Calculated properties

Task: estimate the r2SCAN+rVV10 result for the Ni-Ag compound NiAg₈ [I4/mmm].
Answer: DOS within ~0.2 eV of E_F 0.312 states/eV per atom

Q: What does GFN1-xTB (tight binding) give for ordered Ge₀.₅Si₂.₅C [Amm2] (at 4.5 GPa) (remark: without LO-TO splitting)?
A: The highest-frequency Γ mode without LO–TO splitting is 552 cm-1.

Q: What does HSE06 give for MgCd2HgTe4 [Pm] (at 6 GPa)?
A: The atomic volume is 30.8 Å³ per atom.

Task: estimate the GW (G0W0@r2SCAN) result for ordered Cd₀.₂₅Zn₀.₇₅O [Amm2].
Answer: computed E_gap 1.66 eV
Experimentally, Cd0.25Zn0.75O (alloy, P63mc) has a band gap of 2.46 eV (film, near-band-edge luminescence).

Task: estimate the PET-OMat-S (machine-learned potential) result for MgCdSSe [P63mc].
Answer: atomic volume 26.4 Å³ per atom

Q: What does WC give for potassium strontium tin sulfide (K₂SrSnS₄) [I4̄2m] (-4.5% biaxial strain in the (001) plane)?
A: The atomic volume is 24.1 Å³ per atom.

Task: estimate the GGA-PBEsol result for Pb₅SSe₂Te₂ [I4mm].
Answer: atomic volume 30.1 Å³ per atom

Q: What does HSE06 give for Li2ZnCl2Br2 [Cmmm]?
A: The bulk modulus B_0 is 25 GPa.